Benchmark for C8H2O4Br4 (C2/m)

### Volume
| source | value | notes |
|---|---|---|
| expt. | 16.09 Å³/atom | 293 K, diffraction |
| r²SCAN+rVV10 | 16.25 Å³/atom | calculated |
| rVV10 | 15.71 Å³/atom | calculated |
| SevenNet-0+D3(BJ) (machine-learned potential) | 17.29 Å³/atom | calculated |